Simulation summary

[HSE06] Mg7H12F2 (C2/m) (remark: without LO-TO splitting): highest Γ-point phonon frequency = 1502 cm-1
[r²SCAN+rVV10] K2TlCl3 (C2/m) (remark: without LO-TO splitting): highest Γ-point phonon frequency = 187 cm-1
[r2SCAN] Rb2NiF6 (Fm-3m) (remark: without LO-TO splitting): highest Γ-point phonon frequency = 646 cm-1
[r2SCAN] SeO2 (Pmc21) (remark: without LO-TO splitting): highest Γ-point phonon frequency = 957 cm-1
[r²SCAN+rVV10] AgVO3 (R3c) (remark: without LO-TO splitting): highest Γ-point phonon frequency = 889 cm-1; vs experimental value: AgVO3 (C2/c): highest zone-centre phonon 930 cm⁻¹ (powder, ATR-FTIR)
[LDA] Pb2TeSe (R-3m) (remark: without LO-TO splitting): highest Γ-point phonon frequency = 126 cm-1
[r2SCAN] RbScO2 (R-3m) (remark: without LO-TO splitting): highest Γ-point phonon frequency = 526 cm-1
[r2SCAN] VSbO4 (Cc) (remark: without LO-TO splitting): highest Γ-point phonon frequency = 936 cm-1